First-principles data

| formula | symmetry | case | method | volume per atom [Å3/atom] | measured |
|---|---|---|---|---|---|
| Ba24CuSn7O40 | I-4 | - | r2SCAN | 18.8 | - |
| Cu2HgSiSeS3 | Cm | - | r2SCAN | 20.0 | - |
| triclinic CaSi2O5 | - | - | r2SCAN | 10.3 | CaSi2O5 (C2/c): volume = 10.00 Å³/atom (diffraction) |
| La3ScO6 | R-3 | - | r2SCAN | 16.5 | - |
| Ca5Ni9P7 | P-6 | - | r²SCAN+rVV10 | 15.2 | - |
| Th2C2S | C2/c | - | r2SCAN | 19.1 | - |
| Ti5Sn | Cmcm | - | r2SCAN | 17.8 | - |
| Sr15MnGe16O48 | Cm | - | r2SCAN | 11.0 | - |
| MgMo2O4 | I-4m2 | - | r2SCAN | 10.7 | - |
| orthorhombic perovskite NaZnF3 | - | - | r²SCAN+rVV10 | 11.4 | volume = 11.72 Å³/atom (293 K, diffraction) |
| MgZr2In3 | Cmmm | - | r2SCAN | 21.8 | - |
| NaOCN | R3m | - | r2SCAN | 13.8 | volume = 13.93 Å³/atom (diffraction) |
| Ag(NO3)2 | C2/c | - | r²SCAN+D4 | 13.9 | - |
| Gd2Co2Hg | Cmmm | - | r2SCAN | 21.0 | - |
| Ba6Bi3O2 | I4/mmm | - | r²SCAN+rVV10 | 36.3 | - |
| KCdI3 | C2/c | - | HSE06 | 48.8 | - |
| Fe5Ga2Al | I4/mmm | - | r2SCAN | 12.6 | - |
| Al2BiP | I-42d | - | r²SCAN+rVV10 | 25.4 | - |
| Pt3Bi4Te2 | P31m | - | PBEsol | 25.9 | - |
| rhombohedral Sb2Te3 | - | - | r²SCAN+rVV10 | 33.0 | volume = 31.24 Å³/atom (diffraction) |
| tetracalcium phosphate (Ca4O(PO4)2) | - | - | r2SCAN | 13.1 | volume = 13.29 Å³/atom (diffraction) |
| Mo20ZnB11 | P422 | ISPIN = 1 | r2SCAN | 12.0 | - |
| Li3SbO4 | P2/c | - | r2SCAN | 9.4 | volume = 9.49 Å³/atom (293 K, diffraction) |
| ZnBe2Te3 | Imm2 | - | r2SCAN | 24.5 | - |
| Sr3SiO5 | P4/ncc | - | r2SCAN | 14.5 | volume = 14.32 Å³/atom (diffraction) |
| Sr2GaNbO6 | I4/m | - | r²SCAN+rVV10 | 12.2 | - |
| Y4Se3 | Cmmm | - | r2SCAN | 26.0 | - |
| SrDyCuSe3 | Pnma | - | r2SCAN | 24.5 | - |
| La2RhAu | P21/m | - | r2SCAN | 26.0 | - |
| Ba5Co5O14 | C2 | - | r²SCAN+U | 13.8 | - |
| Au2SnF8 | P-1 | - | r²SCAN+rVV10 | 14.2 | - |
| AgIn7Te4Se16 | I-4 | - | r²SCAN+rVV10 | 28.1 | - |